With the study of doping limits (r²SCAN+rVV10, against HSE06's band edges), we obtain for cubic ordered Cs0.125K0.875Si (P23, No. 195) an upper limit of the Fermi level under n-type doping, measured down from the CBM of 0.04 eV.
In the lab, BiNbO4 (Pnna) shows an optical gap of 3.08 eV (at an unstated temperature, by diffuse reflectance, on a polycrystal). With DFT (PBEsol), we obtain for α-BiNbO4 a theoretical band-gap energy of 2.97 eV.
Calculations on half-Heusler YAuSn (F-43m) with hybrid DFT (HSE06) yield a theoretical smallest direct band-gap energy E_g,dir of 1.45 eV and a theoretical band gap including spin-orbit coupling of 0.00 eV.
Calculations on triclinic As9BFeGa7O36 (P1, No. 1) with r²SCAN+U (remark: the magnetic order is undecided) yield a largest local moment of 3.86 μ_B, a saturation magnetization of 0.08 T and a ferromagnetic stabilization energy relative to the lowest competing magnetic order of 0.0 meV per magnetic atom.
Calculations on the (102) face of tetragonal ordered Mg0.75Hg0.25Se (I-42m, No. 121) with r²SCAN+rVV10 yield an ionization energy of 6.26 eV.
Calculations on the (0001) face of trigonal N9Zr8 (P-3m1, No. 164) with DFT (r2SCAN) yield a r2SCAN E_ads(H2O, molecular) of -0.44 eV.
With hybrid DFT (HSE06), we obtain for tetragonal CdO6Ta2 (P42/mnm, No. 136) a theoretical smallest direct band-gap energy E_g,dir of 4.27 eV.
Calculations on hexagonal Mg3N4Y2 (P63/mmc, No. 194) with the study of doping limits (r²SCAN, against HSE06's band edges) yield an E_F − E_V at the p-type doping limit of 0.66 eV, an upper limit of the Fermi level under n-type doping, measured down from the CBM of -0.36 eV and a max(n-type doping limit below CBM, p-type doping limit above VBM) of 0.66 eV.
With DFT (r2SCAN), we obtain for the (110) surface of Ni3Bi2S2 (I213) (remark: on the second side of (110), C next to Ni, O to Bi and Ni) a r²SCAN barrier height E_b for dissociative chemisorption of gaseous CO2 of 0.73 eV, a dissociation barrier of adsorbed CO2 (r2SCAN) of 1.13 eV, a transition-state energy E_TS for dissociative adsorption of CO2 (r²SCAN) of 0.73 eV and a final-state energy for CO2 dissociation onto adjacent sites (r2SCAN) of 0.20 eV.
With DFT (r2SCAN), we obtain for the (11-20) surface of S3O9 (R3m) a γ_surf of 0.00 J m⁻².
Calculations on orthorhombic GdO3Rh (Pnma, No. 62) with BEEF-vdW (remark: the magnetic order is undecided) yield a magnetic moment per atom of 0.00 μ_B/atom.
Calculations on rhombohedral MgSn2Te4 (R-3m, No. 166) with r²SCAN+rVV10 yield a shear modulus G of 16 GPa and a Young's modulus E of 41 GPa.